We ran DFT (r2SCAN) on a (010)-oriented NaSr7Ir4Ta4O24 surface [P1, triclinic] and found that its surface energy per unit area is 1.39 J/m^2. We ran DFT (r2SCAN) on a (001)-oriented K2MgSn surface [P2_1/m, monoclinic] and found that its electron work function is 1.52 eV. We ran DFT (r2SCAN) on CoPdPt2 [P4/mmm, tetragonal] and found that its mass density is 16.02 g/cm³, its decomposition energy ΔE_d (compound minus competing phases) is 37 meV/atom, its E_coh per atom is 5.14 eV per atom and its N(E_F) is 0.95 per eV per atom. We ran DFT (r2SCAN) on Ir2InGa2 [Pcca, orthorhombic] and found that its formation energy is -0.39 eV per atom. We ran DFT (r2SCAN) on Cu9Nb8O24 [C2/m, monoclinic] and found that its elastic shear modulus is 29 GPa and its E-modulus is 78 GPa. We ran the study of a molecule's splitting in DFT (r2SCAN, on a path from the gas that only a learned potential relaxed) on a (0001)-oriented W2NiP4 surface [R-3m, rhombohedral] (remark: on (0001)) and found that its r2SCAN H2S(g) dissociative chemisorption barrier is 0.00 eV. We ran DFT (r2SCAN) on Sr4IrO6 [R-3c, rhombohedral] and found that its formation energy is -2.50 eV per atom. We ran hybrid DFT (HSE06) on BaHfN2 [P4/nmm, tetragonal] and found that its calculated lowest direct bandgap is 2.31 eV and its calculated fundamental gap including spin–orbit effects is 2.20 eV. As measured, BaHfN2 (P4/nmm) has a smallest direct gap of 2.18 eV (298 K, diffuse reflectance) and a band gap of 2.17 eV (polycrystal, optical absorption edge).